wurtzite GaAs (P6_3mc) by PBEsol → bulk modulus B0 71 GPa [measured: GaAs (cubic, F-43m): bulk modulus 75 GPa]
Na3SbO4 (P-43n), +2% equibiaxial strain in (111) by PW91 → electron effective mass m* 0.44 m₀
NbSnS2Se2 (P3m1) by r2SCAN (remark: doubtful: it includes the strain energy of another functional's geometry) → E_f -0.72 eV/atom
KBr (P6_3/mmc) by r²SCAN0 → theoretical smallest valence-to-conduction band gap at the same k-point 6.366 eV [measured: KBr (rock salt, Fm-3m): band gap 7.4 eV (mostly low-temperature values)]
SnWTe8 (P422), in the unit cell of TiWTe8 by PET-OMat-S (machine-learned potential) (remark: without LO-TO splitting) → top zone-centre optical mode 151 cm-1
Ga2AlN3 (Cm), -0.75% equibiaxial strain in (001) by PBE → longest Al–X distance (X = first-shell neighbor) 1.918 Å, (001) out-of-plane strain 0.524 %
MoCo2 (Fd-3m), on the lattice of TiCo2 by PBE (remark: doubtful) → total magnetic moment per atom 0.64 Bohr magnetons per atom
GeSi5C6 (P3m1), on the lattice of SnSi5C6 by SCAN → reciprocal of the direction-averaged inverse hole effective mass 0.551 m₀
CoAuNi2Si4 (Pm) by r2SCAN → V/N 12.9 Å^3/atom
SnSiO4 (Cmmm), +5.4% shear strain between [100] and [001] by HSE06@PBE → theoretical smallest valence-to-conduction band gap at the same k-point 3.638 eV
InAl5Sb6 (P31m), -1.2% equibiaxial strain in (10-10) by AM05 → theoretical energy gap 0.81 eV
HgPSe2 (R-3m) by PET-OMat-S (machine-learned potential) → lowest q = 0 optical phonon frequency ν_opt (minus sign if imaginary) 42.45 cm-1
ordered HgS0.5Te0.5 (P-4m2), +1% equibiaxial strain in (001) by PBE → theoretical energy gap 0.00 eV
cubic PbHfO3 by PBE → V/N 14.2 Å^3/atom [measured: PbHfO3 (Pbam): volume 14.10 Å³/atom (100 K, diffraction)]
ordered Na0.5Li1.5MnF6 (P-3) by PBE+U → lattice parameter along the a axis 5.082 Å, length of lattice vector c 9.448 Å
MgZn2O3 (Imm2), uniaxial [010] strain of +1% by vdW-DF → electron effective mass m* 0.25 m₀